{"compound": "orthorhombic HfYb2O4", "space_group": "Pbam", "method": "DFT-r2SCAN", "compression modulus [GPa]": 145}
{"compound": "phase III TlNO3", "method": "DFT-r2SCAN", "volume per atom [Å³ per atom]": 15, "lab value": "volume = 15.61 Å³/atom (300 K, diffraction)"}
{"compound": "GaSi2PO2N4", "space_group": "P21", "method": "DFT-r2SCAN", "heat of formation [eV per atom]": -1.5}
{"compound": "orthorhombic LaOS", "space_group": "Cmce", "method": "DFT-HSE06", "calculated VBM–CBM gap [eV]": 2.5, "lab value": "band gap = 2.56 eV (powder, diffuse reflectance)"}
{"compound": "Zn2SnSiN4", "space_group": "Pmn21", "method": "DFT-r2SCAN", "net spin moment [μ_B/atom]": 0.0}
{"compound": "MgSi(BO3)2", "space_group": "R-3", "method": "DFT-r2SCAN", "compression modulus [GPa]": 179}
{"compound": "Si2TeS", "space_group": "Cc", "system": "temperature: 900, bands: hse06, carriers: holes, doping: 19", "method": "AMSET without the carriers' screening of phonons (r²SCAN's bands fitted to HSE06's, with spin-orbit coupling)", "p-type Seebeck coefficient S (10¹⁹ cm⁻³, 900 K, AMSET) [μV/K]": 465, "p-type PF_max (AMSET, 900 K) [μW/(cm K²)]": 12.4, "p-type PF_max (AMSET, best axis, 900 K) [μW/(cm K²)]": 28.7, "best-to-worst-axis S²σ ratio at 900 K from AMSET, at the hole concentration that maximises the best-axis S²σ": 12.4, "ZT_max (p-type, T = 900 K, κph assumed)": 0.74}
{"compound": "tetragonal YCa3Te4", "space_group": "P4/mmm", "method": "DFT-r2SCAN", "calculated VBM–CBM gap [eV]": 0.0}